Simulation summary

Calculations on orthorhombic Ga2La3Rh4Si2 in Immm, No. 71 with DFT (r2SCAN) yield a cell volume per atom of 20.1 Å³/atom.
With DFT (r2SCAN), we obtain for monoclinic F8Fr2Mg3 in C2/m, No. 12 a cell volume per atom of 17.6 Å³/atom.
Calculations on Sc3Bi2Te in Fddd with r2SCAN+rVV10 yield a cell volume per atom of 26.2 Å³/atom.
Calculations on rhombohedral Pd3PtSc4 in R-3m, No. 166 with DFT (r2SCAN) yield a cell volume per atom of 17.8 Å³/atom.
Calculations on trigonal Ba3Hf2O9U in P-3m1, No. 164 with r2SCAN+U yield a cell volume per atom of 15.6 Å³/atom.
With r2SCAN+rVV10, we obtain for La6As2PSe3 in C2/m a cell volume per atom of 28.5 Å³/atom.
With r2SCAN+U, we obtain for tetragonal CeNaO4Ti in P4/nmm, No. 129 a cell volume per atom of 13.1 Å³/atom.
Calculations on triclinic C17H13CoN2Se2 in P-1, No. 2 with r2SCAN+rVV10 yield a cell volume per atom of 10.5 Å³/atom.
With r2SCAN+rVV10, we obtain for rhombohedral Ba4BrClN2 in R-3m, No. 166 a cell volume per atom of 28.0 Å³/atom.
Calculations on orthorhombic CeCl4Rb in Pnma, No. 62 with r2SCAN+U yield a cell volume per atom of 27.6 Å³/atom.
With DFT (r2SCAN), we obtain for tetragonal Ni5Pt3 in P4/mmm, No. 123 a cell volume per atom of 12.5 Å³/atom.
With r2SCAN+U+rVV10, we obtain for CsHoMnCl6 in P312 a cell volume per atom of 33.1 Å³/atom.
Calculations on tetragonal PdRh2Y2 in P4/mbm, No. 127 with DFT (r2SCAN) yield a cell volume per atom of 19.6 Å³/atom.
With DFT (r2SCAN), we obtain for BaLaB12 in P4/mmm a cell volume per atom of 10.6 Å³/atom.
With r2SCAN+rVV10, we obtain for HgSbAs in P3m1 a cell volume per atom of 25.7 Å³/atom.
Calculations on β-Na2O7U2 with DFT (r2SCAN) yield a cell volume per atom of 14.6 Å³/atom.
Calculations on orthorhombic AuLa5Sn2 in Pbam, No. 55 with DFT (r2SCAN) yield a cell volume per atom of 33.2 Å³/atom.
With DFT (r2SCAN), we obtain for trigonal Co3Fe2Ga in P-3m1, No. 164 a cell volume per atom of 11.4 Å³/atom.
Calculations on orthorhombic Co5P3Sc2 in Cmc2_1, No. 36 with DFT (r2SCAN) yield a cell volume per atom of 12.3 Å³/atom.
With DFT (r2SCAN), we obtain for orthorhombic CuHf2Ni2 in Immm, No. 71 a cell volume per atom of 15.1 Å³/atom.
Calculations on SrNiCuIn in R3m with DFT (r2SCAN) yield a cell volume per atom of 22.4 Å³/atom.
When CaO9Ru2Sr3 (P21/c) is measured, the volume is 13.14 Å³/atom (diffraction). With DFT (r2SCAN), we obtain for monoclinic CaO9Ru2Sr3 in P2_1/c, No. 14 a cell volume per atom of 13.1 Å³/atom.
Calculations on Ba2Zn4Ga3Ge in P-4m2 with DFT (r2SCAN) yield a cell volume per atom of 21.9 Å³/atom.
Calculations on hexagonal BaGe3Rh6Si in P-6m2, No. 187 with DFT (r2SCAN) yield a cell volume per atom of 15.8 Å³/atom.
Calculations on BaPdAuGa2 in P4/nmm with DFT (r2SCAN) yield a cell volume per atom of 22.0 Å³/atom.
Calculations on tetragonal CoGaInLa2 in P4/mmm, No. 123 with DFT (r2SCAN) yield a cell volume per atom of 25.7 Å³/atom.
Calculations on monoclinic ordered Sr1.5Ca3.5Ga2 in C2/m, No. 12 with DFT (r2SCAN) yield a cell volume per atom of 33.7 Å³/atom.
With DFT (r2SCAN), we obtain for La2AgZn2 in P4/mbm a cell volume per atom of 24.4 Å³/atom.
As measured, C6H7Br4NTi (P21/c) has a volume of 15.21 Å³/atom (173 K, diffraction). With r2SCAN+rVV10, we obtain for C6H7Br4NTi in P21/c a cell volume per atom of 14.9 Å³/atom.
With DFT (r2SCAN), we obtain for monoclinic AgF5LiRh in C2/c, No. 15 a cell volume per atom of 13.0 Å³/atom.
With DFT (r2SCAN), we obtain for tetragonal FePdRh2 in P4/mmm, No. 123 a cell volume per atom of 13.8 Å³/atom.
With DFT (r2SCAN), we obtain for MgPdCuAu in F-43m a cell volume per atom of 15.0 Å³/atom.